We ran HSE06 on a ZrTa2Ir2Ga2(10-11) slab (R-3m, No. 166) (7.4 Å film) and found that its D(E) averaged from about 0.2 eV below to about 0.2 eV above E_F is 0.440 states/eV per atom.
When La2YLuO4Te2 (Amm2) is calculated with r²SCAN, the electron effective mass m* is 3.66 m0.
We ran EAM (force field) on a Co3NiCu3(11-20) slab (R3m, No. 160) (4.9 Å film) and found that its surface energy γ is 1.99 J m-2.
When a neutral copper interstitial in CaAgBi (Cmc21, No. 36) (24-atom cell, from the pure elements) is calculated with PBEsol, the defect formation energy is 1.30 eV.
When InAl2P2Sb (P3m1, No. 156) is calculated with M06-SX (remark: doubtful: the average over energy may be far from the value at the Fermi level itself, and can even change the other way), the D(E) averaged from about 0.4 eV below to about 0.4 eV above E_F is 0.051 states/eV per atom.
We ran optB88-vdW on a KAuBr3(100) slab (C2/m, No. 12) (10.8 Å film) (remark: doubtful: it includes the strain energy of another functional's geometry) and found that its surface energy γ is 0.28 J m-2.
When BaTlAs (P3m1) is calculated with PBEsol, the reciprocal of the direction-averaged inverse hole effective mass is 0.261 m0, the isotropic shear modulus μ (Hill approximation) is 16.62 GPa, the Young's modulus E in the Hill approximation is 42.98 GPa, the second-order elastic constant C11 is 64.08 GPa and the second-order elastic constant C12 is 22.68 GPa.
We ran HSE06 on Cd2Zn4STe2Se3 (Cm, No. 8) and found that its computed electronic band gap is 1.80 eV.
When the neutral copper vacancy in a sheet of CuAlTe2 (36-atom cell) is calculated with HSEsol (remark: doubtful: the run may have ended in a false, metastable or unconverged electronic or spin state), the VBM depth below vacuum is 5.12 eV.
We ran PBEsol+DMFT on MnFe2Ni (P-6m2, No. 187) and found that its largest persistent d-electron local moment in the paramagnet is 0.558 Bohr magnetons, its largest unscreened (instantaneous) d-shell local moment is 2.032 Bohr magnetons and its quasiparticle mass enhancement 1/Z is 1.709.
We ran MACE-MPA-0 (machine-learned potential) on a neutral O vacancy (site 1 of 6) in ZnO (P3m1) (36-atom cell, O-rich) and found that its defect formation energy is 4.27 eV.
When S substituting for N in Hf4InGaN2 (P-6m2) (1 in 8) is calculated with HSE06, the D(E) averaged from about 0.4 eV below to about 0.4 eV above E_F is 0.281 states/eV per atom.
We ran r²SCAN on a neutral Ru vacancy (next to 4 Al and 4 Ti) in Ti2TaRu6Al3 (P-3m1) (36-atom cell) and found that its D(E) averaged from about 0.4 eV below to about 0.4 eV above E_F is 0.558 states/eV per atom.
We ran M06-SX on InGa3N4 (P-4m2, No. 115) and found that its computed largest spacing between adjacent energy levels near the Fermi level is 2.365 eV and its computed HOMO-LUMO gap is 2.365 eV. When In0.25Ga0.75N (alloy, wurtzite, P63mc) is measured, the band gap is 2.71 eV (film, spectroscopic ellipsometry).
We ran HSE06 on a (110)-cut slab of MnAu8Cu2 (about 8 Å thick (on the ordered crystal's own axes), with Hg for the outermost Au) and found that its computed electronic band gap is 0.00 eV.
We ran HSE06+D3 on a freestanding sheet of Sb2STe2 (R-3m, No. 166) (1 layer) and found that its cleaving energy is 0.25 J m-2.